{"compound": "ordered SbInSe1.5Te1.5", "space_group": "R3m", "method": "rev-vdW-DF2", "average volume per atom [Å³ per atom]": 29.0}
{"compound": "PdSiTe", "space_group": "Pca21", "system": "+1% biaxial strain in the (100) plane", "method": "r²SCAN", "average volume per atom [Å³ per atom]": 20.5}
{"compound": "Ba2ZnF6", "space_group": "I4/mmm", "method": "PET-OMAD-S+D3(BJ) (machine-learned potential)", "average volume per atom [Å³ per atom]": 14.6}
{"compound": "FeAg3", "space_group": "Pm-3m", "method": "r²SCAN", "remark": "not the ground state", "average volume per atom [Å³ per atom]": 16.4}
{"compound": "GaAl2Sb3", "space_group": "P3m1", "method": "PET-OMat-S (machine-learned potential)", "average volume per atom [Å³ per atom]": 30.2}
{"compound": "chalcopyrite AgInSe2", "method": "OFR2", "average volume per atom [Å³ per atom]": 27.4, "experiment": "volume = 27.00 Å³/atom (diffraction)"}
{"compound": "LaY3Ag2", "space_group": "P4/mmm", "method": "r²SCAN", "average volume per atom [Å³ per atom]": 27.8}
{"compound": "tetragonal rutile VO2", "system": "+3% uniaxial strain along [110]", "method": "GGA-PBEsol", "average volume per atom [Å³ per atom]": 9.8, "experiment": "unstrained VO2 (P42/mnm): volume = 9.77 Å³/atom (diffraction)"}
{"compound": "BaCu2O2", "space_group": "I41/amd", "system": "+2% biaxial strain in the (001) plane", "method": "GGA-PBEsol", "average volume per atom [Å³ per atom]": 16.5, "experiment": "unstrained BaCu2O2 (I41/amd): volume = 16.48 Å³/atom (diffraction)"}
{"compound": "Sc5YN6", "space_group": "P4/mmm", "method": "GGA-PBEsol", "average volume per atom [Å³ per atom]": 11.8}
{"compound": "V2MoZrN4", "space_group": "P-6m2", "method": "GGA-PBEsol", "average volume per atom [Å³ per atom]": 9.7}
{"compound": "KAt", "space_group": "F-43m", "method": "r²SCAN", "average volume per atom [Å³ per atom]": 67.5}
{"compound": "C52H46O4", "space_group": "P-1", "method": "rVV10", "remark": "doubtful: the cell isn't fully relaxed", "average volume per atom [Å³ per atom]": 9.1, "experiment": "volume = 9.51 Å³/atom (100 K, diffraction)"}
{"compound": "CuIr7", "space_group": "Fm-3m", "system": "-2% biaxial strain in the (001) plane", "method": "HSE06", "average volume per atom [Å³ per atom]": 13.5}
{"compound": "Zr4FeNiBi2", "space_group": "Pm", "method": "MACE-MPA-0 (machine-learned potential)", "average volume per atom [Å³ per atom]": 20.8}
{"compound": "Ti6W5Ru", "space_group": "Immm", "method": "GGA-PBEsol", "average volume per atom [Å³ per atom]": 15.3}
{"compound": "Sr2Sn3O8", "space_group": "C2/m", "method": "rigid-ion Morse (force field)", "average volume per atom [Å³ per atom]": 15.2}
{"compound": "YSc2Pd3", "space_group": "P4/mmm", "system": "at 5 GPa", "method": "r²SCAN", "average volume per atom [Å³ per atom]": 18.3}
{"compound": "fergusonite GdNbO4", "system": "+3% biaxial strain in the (001) plane", "method": "SevenNet-0 (machine-learned potential)", "remark": "doubtful", "average volume per atom [Å³ per atom]": 13.4}
{"compound": "TlSe-type In0.5Ga0.5Te", "method": "MS-PBEl", "average volume per atom [Å³ per atom]": 30.7}
{"compound": "NaGaTe2", "space_group": "Cccm", "method": "HSE06", "average volume per atom [Å³ per atom]": 32.2}
{"compound": "B2 NiHf", "space_group": "Pm-3m", "method": "LDA", "average volume per atom [Å³ per atom]": 15.0}
{"compound": "BaSi2", "space_group": "P6/mmm", "method": "GGA-PBEsol", "average volume per atom [Å³ per atom]": 24.3, "experiment": "volume = 26.87 Å³/atom (diffraction)"}
{"compound": "Ni5CuGe2", "space_group": "R-3m", "method": "PET-OMat-S (machine-learned potential)", "average volume per atom [Å³ per atom]": 11.6}